First-principles data

CdHgTe2 (P3m1) (under 4 GPa pressure) was studied in Stillinger-Weber (force field) (remark: without LO-TO splitting), where its maximum zone-center phonon frequency (no LO-TO splitting) equals 213 cm^-1.

RbPbI3 (Cmcm) was studied in GGA-PBEsol (remark: without LO-TO splitting), where its maximum zone-center phonon frequency (no LO-TO splitting) equals 108 cm^-1.

Cd3BeSe3Te (P3m1) was studied in PET-OMAD-S (machine-learned potential) (remark: without LO-TO splitting), where its maximum zone-center phonon frequency (no LO-TO splitting) equals 492 cm^-1.

Within GGA-PBEsol, InAlPAs (Pmm2) (remark: without LO-TO splitting) is found to have a maximum zone-center phonon frequency (no LO-TO splitting) of 399 cm^-1.

Within PET-OMAD-S (machine-learned potential), Zr6GaAl5 (C2/m) (remark: without LO-TO splitting) is found to have a maximum zone-center phonon frequency (no LO-TO splitting) of 306 cm^-1.

LiAsP3O10H (C2) was studied in MACE-MPA-0 (machine-learned potential) (remark: without LO-TO splitting), where its maximum zone-center phonon frequency (no LO-TO splitting) equals 1270 cm^-1.

Within RPBE, alpha-LiAlO2 (R-3m) (-0.5% uniaxial strain along [0001]) (remark: without LO-TO splitting) is found to have a maximum zone-center phonon frequency (no LO-TO splitting) of 696 cm^-1.

In2GaP3 (Cc) was studied in SevenNet-0 (machine-learned potential) (remark: without LO-TO splitting), where its maximum zone-center phonon frequency (no LO-TO splitting) equals 339 cm^-1.

Within GGA-PBEsol, Sn4SeTe3 (P4/mmm) (-4.5% equibiaxial strain in (001)) (remark: without LO-TO splitting) is found to have a maximum zone-center phonon frequency (no LO-TO splitting) of 138 cm^-1.

Within GGA-PBEsol, TaC (F-43m) (remark: without LO-TO splitting) is found to have a maximum zone-center phonon frequency (no LO-TO splitting) of 635 cm^-1.

Within MACE-MPA-0 (machine-learned potential), CdSiCTe (P3m1) (remark: without LO-TO splitting) is found to have a maximum zone-center phonon frequency (no LO-TO splitting) of 650 cm^-1.

Li8SnO6 (P63cm) was studied in rigid-ion Morse (force field) (remark: without LO-TO splitting), where its maximum zone-center phonon frequency (no LO-TO splitting) equals 801 cm^-1.

Bi2TiAlO6 (P4/mmm) was studied in MACE-MPA-0 (machine-learned potential) (remark: without LO-TO splitting), where its maximum zone-center phonon frequency (no LO-TO splitting) equals 615 cm^-1.

W3CrB8 (P3m1) was studied in SevenNet-l3i5 (machine-learned potential) (remark: without LO-TO splitting), where its maximum zone-center phonon frequency (no LO-TO splitting) equals 784 cm^-1.

ferroelectric LiTaO3 (R3c) (+1.5% biaxial strain in the (0001) plane) was studied in GGA-PBEsol (remark: without LO-TO splitting), where its maximum zone-center phonon frequency (no LO-TO splitting) equals 901 cm^-1.

Within PBE+D3(BJ), TiSnS4 (P-3m1) (+1.2% biaxial strain in the (0001) plane) (remark: without LO-TO splitting) is found to have a maximum zone-center phonon frequency (no LO-TO splitting) of 364 cm^-1.

BaSrIn4P4 (P-3m1) was studied in PET-OMat-S (machine-learned potential) (remark: without LO-TO splitting), where its maximum zone-center phonon frequency (no LO-TO splitting) equals 272 cm^-1.

Ga3AlN4 (P3m1) was studied in r²SCAN (remark: without LO-TO splitting), where its maximum zone-center phonon frequency (no LO-TO splitting) equals 781 cm^-1.

Within CHGNet 0.3.0 (machine-learned potential), TaRuO4 (Cmmm) (remark: without LO-TO splitting) is found to have a maximum zone-center phonon frequency (no LO-TO splitting) of 615 cm^-1.

KZnF3 fluoroperovskite was studied in GGA-PBE (remark: without LO-TO splitting), where its maximum zone-center phonon frequency (no LO-TO splitting) equals 376 cm^-1. Experimentally, it has a highest zone-centre phonon of 408.1 cm⁻¹ (single crystal, infrared reflectivity at room temperature).

MgHgSe2 (R3m) (+1.6% equibiaxial strain in (0001)) was studied in GGA-PBE (remark: without LO-TO splitting), where its maximum zone-center phonon frequency (no LO-TO splitting) equals 255 cm^-1.

Within GGA-PBE, HfTi2O6 (C222) (in the GeTi2O6 lattice) (remark: without LO-TO splitting) is found to have a maximum zone-center phonon frequency (no LO-TO splitting) of 1038 cm^-1.

Within GGA-PBEsol, ScAlN2 (P3m1) (remark: without LO-TO splitting) is found to have a maximum zone-center phonon frequency (no LO-TO splitting) of 662 cm^-1.

BiIn2GaO6 (R3) was studied in vdW-DF (remark: without LO-TO splitting), where its maximum zone-center phonon frequency (no LO-TO splitting) equals 565 cm^-1.

InAlSn4P2 (P-6m2) was studied in SevenNet-0 (machine-learned potential) (remark: without LO-TO splitting), where its maximum zone-center phonon frequency (no LO-TO splitting) equals 195 cm^-1.

Within GGA-PBEsol, trigonal Te (P3221) (-0.8% uniaxial strain along [1-100]) (remark: without LO-TO splitting) is found to have a maximum zone-center phonon frequency (no LO-TO splitting) of 125 cm^-1. As measured, unstrained Te (P3221) has a highest zone-centre phonon of 141 cm⁻¹ (Raman at room temperature).

Within GGA-PBEsol, Rb4PtPdC4 (P-3m1) (-1.5% biaxial strain in the (0001) plane) (remark: without LO-TO splitting) is found to have a maximum zone-center phonon frequency (no LO-TO splitting) of 1828 cm^-1.

LiSe2O2Cl (Imm2) was studied in PBE+D3(BJ) (remark: without LO-TO splitting), where its maximum zone-center phonon frequency (no LO-TO splitting) equals 841 cm^-1.

YLuO3 (R-3c) was studied in GGA-PBE (remark: without LO-TO splitting), where its maximum zone-center phonon frequency (no LO-TO splitting) equals 626 cm^-1.

PdSnSb2 (R3m) was studied in GGA-PBEsol (remark: without LO-TO splitting), where its maximum zone-center phonon frequency (no LO-TO splitting) equals 208 cm^-1.

Within PET-OMAD-S (machine-learned potential), beta-tin Si (I41/amd) (+2.4% uniaxial strain along [110], other dimensions held) (remark: without LO-TO splitting) is found to have a maximum zone-center phonon frequency (no LO-TO splitting) of 320 cm^-1. Measurements on unstrained Si (Fd-3m) find a highest zone-centre phonon of 523 cm⁻¹ (298 K, Raman scattering).

Within GGA-PBE, Al3GaSb2As2 (Fmm2) (remark: without LO-TO splitting) is found to have a maximum zone-center phonon frequency (no LO-TO splitting) of 338 cm^-1.